Computed values

DFT-PBEsol predicts that the magnesium zinc telluride MgZnTe2 (P-4m2, No. 115) (biaxially strained by +2% in the (001) plane) has a calculated smallest direct gap of 1.385 eV. TPSS gives CuPt-ordered In2AsSb (R3m) (remark: doubtful: it includes the strain energy of another functional's geometry) an energy relative to the P4mm structure of -116.7 meV/atom. DFT (LDA) predicts that Ga3InAs3Sb (Cm, No. 8) has a volume of 25 Å³ per atom. DFT (LDA) gives NiAs-type MoN (P63/mmc) a density of states within about 0.2 eV of the Fermi level of 0.459 states/eV per atom and a mean Fermi velocity of 7.047 10⁵ m/s. DFT (LDA) gives the magnesium zinc selenide MgZnSe2 (P3m1, No. 156) a transverse speed of sound in a polycrystal of 2.052 km/s and an elastic Debye temperature of 238.4 K. PBE0@PBE gives Al6P5As (P-4m2, No. 115) (under an applied pressure of 4 GPa) a calculated smallest direct gap of 2.761 eV. MACE-MPA-0 (machine-learned potential) gives the magnesium cadmium tin sulfide Mg2CdSnS4 (Pmm2, No. 25) (remark: doubtful: it includes the strain energy of another functional's geometry) a formation energy of -0.6 eV per atom. WC predicts that the yttrium indium zirconium nitride YInZr2N4 (Cmmm, No. 65) has a density of states within about 0.2 eV of the Fermi level of 0.234 states/eV per atom. DFT-PBE predicts that CdSiN2 (P3m1, No. 156) has a volume of 12 Å³ per atom. DFT-PBE gives YSc5N6 (P-3m1) (-2.4% biaxial strain in the (0001) plane) a density of states within about 0.4 eV of the Fermi level of 0.043 states/eV per atom. DFT-PBEsol gives the copper cobalt tin sulfide Cu2CoSnS4 (Fmm2, No. 42) (uniaxial strain ε = +3% along [010]) a volume of 19 Å³ per atom. Measurements on unstrained Cu2CoSnS4 (I-42m) find a volume of 19.63 Å³/atom (diffraction). DFT (LDA) predicts that the tungsten molybdenum oxide WMoO4 (Cm, No. 8) (under an applied pressure of 4 GPa) (remark: doubtful) has an electron effective mass of 0.64 electron masses. DFT-HSE06 predicts that the lanthanum indium gallium oxide La2InGaO6 (R3, No. 146) has a calculated band gap of 4.8 eV. rev-vdW-DF2 gives Al2SbBr (P-6m2, No. 187) a formation energy of -0.1 eV per atom. DFT-PBE gives HgCd2S2Se (P3m1, No. 156) a formation energy of -0.5 eV per atom. PET-MAD-S 1.6+D3(BJ) (machine-learned potential) gives CuGaW2O8 (P2) (-3% biaxial strain in the (001) plane) a volume of 10 Å³ per atom. PBE+D3(BJ) gives the calcium tin zinc oxide CaSn2ZnO4 (I4mm, No. 107) a lattice constant a of 5.558 Å, a lattice constant c of 9.122 Å, a density of 4.795 g/cm³, a mean distance to the nearest neighbour of 2.091 Å, a shortest distance from Zn to its first shell of neighbours of 2.003 Å and a longest distance from Zn to its first shell of neighbours of 2.003 Å. WC predicts that Li4NCl (R-3m, No. 166) (biaxially strained by -1% in the (0001) plane) (remark: doubtful) has a hole mass (harmonic mean over directions) of 0.955 m_e. DFT-r2SCAN gives the magnesium zinc oxide Mg2Zn3O5 (Imm2, No. 44) a formation energy of -2.2 eV per atom. DFT-PBE gives LiLa2RuO6 (P21/c) (+0.75% biaxial strain in the (100) plane) (remark: not the ground state) a volume of 13 Å³ per atom. Experiment gives unstrained LiLa2RuO6 (P21/c) a volume of 12.20 Å³/atom (diffraction). DFT-PBEsol gives Be2RbBO3F2 (R32, No. 155) (uniaxial strain ε = -2% along [0001]) a volume of 12 Å³ per atom. Experiment gives unstrained Be2RbBO3F2 (R32) a volume of 12.53 Å³/atom (293 K, diffraction). DFT-PBE predicts that the vanadium tungsten oxide VWO5 (I4mm, No. 107) has a volume of 17 Å³ per atom. DFT-PBEsol predicts that Al2PSb (R3m, No. 160) (under an applied pressure of 0.5 GPa) has a calculated smallest direct gap of 0.349 eV. MACE-MPA-0 (machine-learned potential) predicts that the zirconium tantalum carbide Zr2Ta5C7 (C2/m, No. 12) (uniaxial strain ε = +1.6% along [001]) has an energy relative to the unstrained cell of 5.186 meV/atom and a uniaxial stress, positive in tension of 8.822 GPa. DFT-PBEsol gives HfZr3Se8 (P4/mmm) a formation energy of -1.0 eV per atom. DFT-PBEsol gives the tantalum niobium nitride TaNbN2 (P321, No. 150) (uniaxial strain ε = +1.5% along [1-100]) a density of states within about 0.4 eV of the Fermi level of 0.125 states/eV per atom, an energy relative to the unstrained cell of 3.228 meV/atom and a uniaxial stress, positive in tension of 6.265 GPa. MACE-MPA-0 (machine-learned potential) predicts that TiSi2O6 (C2, No. 5) (uniaxial strain ε = -2% along [010]) has a volume of 15 Å³ per atom. HSE06@PBE predicts that the lithium hafnium molybdenum oxide Li2HfMoO6 (R3, No. 146) (uniaxial strain ε = -0.5% along [0001]) has a calculated smallest direct gap of 4.444 eV. r²SCAN+D3(BJ) gives the tungsten molybdenum sulfide WMoS4 (Cm, No. 8) a volume of 18 Å³ per atom. DFT-PBEsol predicts that the calcium palladium germanide CaPd2Ge2 (I4/mmm, No. 139) (under an applied pressure of 8 GPa) has a density of states within about 0.2 eV of the Fermi level of 0.527 states/eV per atom. DFT-PBEsol predicts that ZrNb2N3 (P-3m1) has a volume of 11 Å³ per atom. DFT-PBEsol predicts that the magnesium zinc telluride MgZn7Te8 (Pm, No. 6) (uniaxial strain ε = +0.8% along [100]) has a lattice constant a of 7.532 Å, a lattice constant b of 4.297 Å, a lattice constant c of 14.19 Å, a density of 5.435 g/cm³, a mean distance to the nearest neighbour of 2.638 Å and a shortest distance from Mg to its first shell of neighbours of 2.730 Å.